Benchmark for C10H2F4O2S (P-1)

### Volume
| source | value | notes |
|---|---|---|
| HSE06+D3 | 12.1 Å³/atom | calculated |
| rVV10 | 11.54 Å³/atom | calculated |
| PBEsol+D3(BJ) | 11.17 Å³/atom | calculated |
| r2SCAN+D3(BJ) | 11.58 Å³/atom | calculated |
| r2SCAN+D4 | 11.62 Å³/atom | calculated |
| r2SCAN+rVV10 | 11.3 Å³/atom | calculated |
| HSE06+D3(BJ) | 12.11 Å³/atom | calculated |
| measured | 11.88 Å³/atom | 120 K, diffraction |